First-principles data

Task: estimate the PET-OMat-S (machine-learned potential) result for ordered MgSe0.5S0.5 (Pmc2_1).
Answer: ΔH_mix relative to MgSe (P63mc) and MgS (P63mc) 4.658 meV per atom

Task: estimate the PET-OMat-S (machine-learned potential) result for Ba6Te2S3Se (C2).
Answer: lowest ω_opt(Γ) (< 0 if imaginary) 48.13 1/cm

Task: estimate the MS2 result for TiAuAl (F-43m).
Answer: m_e* 0.55 m0

Task: estimate the rVV10 result for Sb2Sc2SeS3Te2 (Cm).
Answer: formation energy per atom -0.97 eV/atom

Task: estimate the DFT (LDA) result for NaSnCl3 (Cmc2_1).
Answer: mean atomic volume 25.6 Å³ per atom

When unstrained CdO (Fm-3m) is measured, the volume is 12.95 Å³/atom (diffraction).
Task: estimate the BLYP result for B1 CdO (+1.2% biaxial strain in the (001) plane).
Answer: mean atomic volume 14.3 Å³ per atom

Task: estimate the DFT (r2SCAN) result for In3AlSb3As (Cm) (-0.5% uniaxial strain along [100]) (remark: without LO-TO splitting).
Answer: ω_max(Γ) 321 1/cm

Q: What does PET-OMAD-S+D3(BJ) (machine-learned potential) give for AlS (P63/mmc)?
A: The mean atomic volume is 20.3 Å³ per atom.

Task: estimate the SevenNet-0 (machine-learned potential) result for ordered NbW0.5Mo0.5 (Fm-3m) (remark: without LO-TO splitting).
Answer: ω_max(Γ) 163 1/cm

Q: What does DFT (r2SCAN) give for ordered W0.8Mo0.2 (C2/m)?
A: The mean atomic volume is 15.9 Å³ per atom.

Task: estimate the r2SCAN+D3(BJ) result for BiSbO3 (Pna21).
Answer: m_e* 0.54 m0

Q: What does DFT (LDA) give for K2MnCl4Br2 (I4/mmm)?
A: The lowest ω_opt(Γ) (< 0 if imaginary) is -27.89 1/cm.